Simulation summary

When triclinic C₂₂H₁₃IO₂ [P-1, triclinic] is calculated with r²SCAN+rVV10, the volume is 10.8 Å³/atom.

When orthorhombic CaMg₂In [Pmmn, orthorhombic] is calculated with DFT-r2SCAN, the volume is 26.4 Å³/atom.

When hexagonal TmRe₂ [P6₃/mmc, hexagonal] is calculated with DFT-r2SCAN, the volume is 18.1 Å³/atom.

We ran r²SCAN+rVV10 on rhombohedral YAgS₂ [R-3m, rhombohedral] and found that its volume is 26.5 Å³/atom.

When C14 Laves phase DyOs₂ is calculated with DFT-r2SCAN, the volume is 17.8 Å³/atom.

We ran r²SCAN+rVV10 on monoclinic C₁₂H₁₄O₆ [P2₁/c, monoclinic] and found that its volume is 8.6 Å³/atom.

We ran DFT-r2SCAN on cubic Ru₂HfIn [Fm-3m, cubic] and found that its volume is 16.6 Å³/atom.

When hexagonal LuTa₇O₁₉ [P-6c2, hexagonal] is calculated with DFT-r2SCAN, the volume is 12.3 Å³/atom.

We ran r²SCAN+U on monoclinic MnVO₄ [C2/m, monoclinic] and found that its volume is 11.9 Å³/atom.

We ran r²SCAN+rVV10 on monoclinic Ba₃GaAs [C2/m, monoclinic] and found that its volume is 37.4 Å³/atom.

We ran DFT-r2SCAN on tetragonal Ba₂Zn₄AlSn₃ [P-4m2, tetragonal] and found that its volume is 24.6 Å³/atom.

When monoclinic Ba₂P₆O₁₇ [P2₁/c, monoclinic] is calculated with DFT-r2SCAN, the volume is 18.2 Å³/atom.

We ran DFT-r2SCAN on tetragonal MgAu₄Zn₂ [I4/mmm, tetragonal] and found that its volume is 17.6 Å³/atom.

When monoclinic LiPuO₂ [P2₁/c, monoclinic] is calculated with r²SCAN+U, the volume is 14.4 Å³/atom.

When monoclinic YAu₈In₂ [C2/m, monoclinic] is calculated with DFT-r2SCAN, the volume is 19.5 Å³/atom.

When trigonal Rh₃Zn₂Ge [P-3m1, trigonal] is calculated with DFT-r2SCAN, the volume is 13.3 Å³/atom.

We ran DFT-r2SCAN on monoclinic Tb₂CrN₄ [P2₁/m, monoclinic] and found that its volume is 13.4 Å³/atom.

Experimentally, MgRh (Pm-3m) has a volume of 14.88 Å³/atom (diffraction). When monoclinic MgRh [C2/m, monoclinic] is calculated with DFT-r2SCAN, the volume is 15.2 Å³/atom.

When Rb2LaUTe4 [P2/m] is calculated with r²SCAN+rVV10, the volume is 39.8 Å³/atom.

We ran r²SCAN+U on trigonal NaZnMoF₆ [P-31c, trigonal] and found that its volume is 13.4 Å³/atom.

When rhombohedral Ti₆VIn [R-3m, rhombohedral] is calculated with DFT-r2SCAN, the volume is 17.8 Å³/atom.

We ran DFT-r2SCAN on orthorhombic Zr₆Zn₅Ga [Immm, orthorhombic] and found that its volume is 18.4 Å³/atom.

When LaThN2 [R-3m] is calculated with DFT-r2SCAN, the volume is 17.9 Å³/atom.

When monoclinic MgCu₂Au₈ [C2/m, monoclinic] is calculated with DFT-r2SCAN, the volume is 16.4 Å³/atom.